First-principles data

When Fe7Pb (I4/mmm, #139) is calculated with DFT (PBEsol), the K0 is 174 GPa.
We ran HSE06+D3 on AgNCO (P2_1/m, #11) (1.5 GPa) and found that its volume per atom is 14.6 Å³/atom. As measured, AgNCO (P21/m) at ambient pressure has a volume of 14.89 Å³/atom (diffraction).
When MgCePd2P2 (P-3m1, #164) is calculated with r²SCAN+rVV10, the volume per atom is 17.2 Å³/atom.
When Ba2GaSe (Cmcm, #63) (sheared by +1.5% between the [100] and [001] axes) is calculated with DFT (PBEsol), the D(E) averaged from about 0.2 eV below to about 0.2 eV above EF is 0.746 states/eV per atom, the strain energy Es is 0.655 meV/atom and the shear stress τ is 0.424 GPa.
We ran MACE-MPA-0 (machine-learned potential) on BaZnGe2O6 (R-3, #148) and found that its softest optical mode frequency at q = 0 (negative if unstable) is 60.99 cm-1.
When Mg2Cd2ZnS5 (Imm2, #44) is calculated with HSE06 hybrid DFT, the computed bandgap is 3.11 eV.
We ran r2SCAN meta-GGA on Cu2Au3Ge (Cmmm) and found that its volume per atom is 15.5 Å³/atom.
We ran WC on Pd8Al (C2/m, #12) (lattice parameters set to Au8Al values) (remark: doubtful) and found that its D(E) averaged from about 0.2 eV below to about 0.2 eV above EF is 1.308 states/eV per atom.
When InGa3Se4 (R3m, #160) is calculated with r²SCAN+D3(BJ), the enthalpy of formation is -0.65 eV/atom.
When Hf2GaC (R3m, #160) (8 GPa) is calculated with HSE06 hybrid DFT, the volume per atom is 15.6 Å³/atom.
When V3W3RhGa (R3) is calculated with PET-OMat-S (machine-learned potential), the c44 is 118.5 GPa, the Poisson's ratio from the Hill-averaged bulk and shear moduli is 0.307, the longitudinal acoustic velocity (polycrystalline average) is 5.374 km s⁻¹, the vt (polycrystal) is 2.837 km s⁻¹ and the Debye temperature from elastic constants is 386.1 K.
We ran r2SCAN meta-GGA on V3Ga3Al2 (Pmmm, #47) and found that its density ρ is 6.109 g/cm³, its average distance from each atom to its closest neighbor is 2.630 angstrom, its unit-cell edge length a is 3.702 angstrom, its unit cell dimension b is 3.938 angstrom, its c-axis lattice parameter is 7.756 angstrom and its avg. NN distance at the V site (12 neighbors) is 2.718 angstrom.
When Co2Ni2GaSb (P-6m2) (on the lattice of Co2Au2GaSb) is calculated with DFT (PBEsol), the average distance from each atom to its closest neighbor is 2.492 angstrom and the avg. NN distance at the Ni site (14 neighbors) is 2.845 angstrom.
When Ba2IrAl (R3m, #160) is calculated with MACE-MPA-0 (machine-learned potential), the Hill shear modulus is 6.64 GPa, the isotropic Young's modulus in the Voigt–Reuss–Hill (VRH) scheme is 17.41 GPa, the c11 is 39.60 GPa, the c12 is 19.45 GPa, the c13 is 3.58 GPa and the c33 is 20.25 GPa.
We ran PET-OMAD-S (machine-learned potential) on Mo2V2C3 (R3m, #160) and found that its volume per atom is 10.3 Å³/atom.
When 2H-YCuO2 ((0001) in-plane biaxial strain of -3%) is calculated with DFT (PBEsol), the E_onset (α = 10 μm⁻¹) is 2.881 eV, the reflectance R at λ = 589 nm is 19.04 %, the refractive index n (λ = 589 nm) is 2.549, the k at 589 nm is 0.000, the refractive index n (λ = 193 nm) is 1.795 and the k at 193 nm is 0.773.